Formula  Symmetry  Case  expt.  Functional  Volume [Å³/atom]
tetragonal BaSrCd2Sb4  P4/nmm, tetragonal  2 + 2 superlattice  -  PET-OMAD-S (machine-learned potential)  29.6
hexagonal Cu4Sn2BiSb  P-6m2, hexagonal  2 + 2 superlattice  -  r²SCAN  19.5
rhombohedral CdHgSeS  R-3m, rhombohedral  2 + 2 superlattice  -  PET-OMAD-S (machine-learned potential)  21.3
rhombohedral Ta2GaC  R3m, rhombohedral  -  -  PET-MAD-S 1.6 (machine-learned potential)  14.1
monoclinic MgMnMo2O8  P2, monoclinic  1 + 1 superlattice  -  r²SCAN  11.0
wurtzite gallium arsenide  -  -  GaAs (F-43m): volume = 22.59 Å³/atom (diffraction)  MACE-MPA-0 (machine-learned potential)  23.7
TaNbB4  P6/mmm  1 + 1 superlattice  -  GGA-PBEsol  9.1
tetragonal silicon disulfide  -  -  volume = 21.34 Å³/atom (diffraction)  optB88-vdW  21.9
orthorhombic TaTiSi2  Pmc21, orthorhombic  2 + 2 superlattice  -  GGA-PBEsol  14.7
orthorhombic Mg2SeS  Pca21, orthorhombic  2 + 2 superlattice  -  HSE  24.4
tetragonal PbZr3  I4/mmm, tetragonal  -  -  GGA-PBEsol  22.2
K2FeRuO6  R-3m  2 + 2 superlattice  -  GGA-PBEsol  11.3
Ba2Ca2Mg3Cd  Fmmm  1 + 1 superlattice  -  PET-OMat-S (machine-learned potential)  35.4
orthorhombic IrPtSi2  Pmc21, orthorhombic  1 + 1 superlattice  -  MACE-MPA-0 (machine-learned potential)  14.8
rhombohedral NiAuAg2  R3m, rhombohedral  -  -  MACE-MPA-0 (machine-learned potential)  16.3
orthorhombic Cu2Al  Pnma, orthorhombic  -  -  GGA-PBEsol  12.3